Calculated properties

The (001) surface of GeSiO4 [P21/c] (7.0 Å film) was studied in DFT (PBEsol), where its VBM depth below vacuum equals 7.18 eV. Within DFT (PBE), MgZnO2 (11-20) [R3m] (6.5 Å film) is found to have a VBM depth below vacuum of 5.60 eV. Within PBEsol+SOC, wurtzite GaP (10-10) (13.3 Å film) is found to have a VBM depth below vacuum of 5.24 eV. Experimentally, GaP (F-43m) has an ionisation energy of 5.86 eV. Within PW91, alpha-NaFeO2-type SrHfN2 (11-20) [R-3m] (8.2 Å film) is found to have a VBM depth below vacuum of 2.01 eV. InGaSb2 (11-20) [P3m1] (8.9 Å film) was studied in DFT (PBEsol), where its VBM depth below vacuum equals 4.78 eV. Within PW91, the (010) surface of Ti2N2O [Cmc21] (12.1 Å film) is found to have a VBM depth below vacuum of 4.33 eV. A sheet of HfSSe [Cm] (2 layers) was studied in PBE0@PBE, where its VBM depth below vacuum equals 6.52 eV. Within BLYP, chalcopyrite BeSnP2 (110) (7.6 Å film) is found to have a VBM depth below vacuum of 5.04 eV. Within DFT-LDA, rutile-type SiO2 (110) (14.7 Å film) is found to have a VBM depth below vacuum of 8.17 eV. Experimentally, SiO2 (amorphous) has an ionisation energy of 9.4 eV. HfZrO4 (110) [I41/a] (3.6 Å film) was studied in DFT-LDA, where its VBM depth below vacuum equals 6.37 eV. Within HSE06@PBE, a 2D form of BiSbTe3 [R3m] (1 layer) (remark: doubtful) is found to have a VBM depth below vacuum of 5.23 eV. A 2D form of Mo3Te5Se was studied in DFT (PBE) (remark: doubtful), where its VBM depth below vacuum equals 5.02 eV. Within HSE06@PBE, a 2D form of SnSSe [Pm] (1 layer) is found to have a VBM depth below vacuum of 6.57 eV. Within r2SCAN meta-GGA, the (010) surface of Nb2O5 [Pmmn] (19.5 Å film) is found to have a VBM depth below vacuum of 6.07 eV. Experimentally, Nb2O5 (phase not stated) has an ionisation energy of 7.79 eV. Within DFT (PBE), the (111) surface of Cs2GeCl6 [Fm-3m] (17.1 Å film) is found to have a VBM depth below vacuum of 6.49 eV. A sheet of WS2 [P63/mmc] (3 layers) was studied in DFT-LDA, where its VBM depth below vacuum equals 5.30 eV. Experimentally, WS2 (R3m) has an ionisation energy of 5.74 eV (film, 1 layer). ilmenite KSbO3 (11-20) (10.8 Å film) was studied in DFT (PBEsol), where its VBM depth below vacuum equals 6.43 eV. The (11-20) surface of InGaPSb [R3m] (4.2 Å film) was studied in PBE+D3(BJ), where its VBM depth below vacuum equals 5.19 eV. Within HSE06@PBE, corundum-type In2O3 (0001) (7.2 Å film) is found to have a VBM depth below vacuum of 7.90 eV. Experimentally, In2O3 (Ia-3) has an ionisation energy of 8.15 eV. Within DFT (PBEsol), Ga2Al3P3As2 (010) [Cm] (3.9 Å film) is found to have a VBM depth below vacuum of 5.70 eV. Within LAK, the (100) surface of α-PbO2-type SnO2 [Pbcn] (9.5 Å film) is found to have a VBM depth below vacuum of 8.33 eV. Experiment gives SnO2 (P42/mnm) an ionisation energy of 7.9 eV (valence band maximum relative to vacuum). HfTe2 (001) [Fd-3m] (11.3 Å film) was studied in r2SCAN meta-GGA, where its VBM depth below vacuum equals 5.31 eV. B3 AlSb (110) (6.5 Å film) was studied in HSEsol, where its VBM depth below vacuum equals 5.30 eV. In the lab, it shows an ionisation energy of 5.22 eV (single crystal, (110) face, 2e+17 carriers per cm³, 300 K, p-type, photoemission threshold). ScAlCTe (11-20) [R3m] (15.2 Å film) was studied in HSE03, where its VBM depth below vacuum equals 4.79 eV.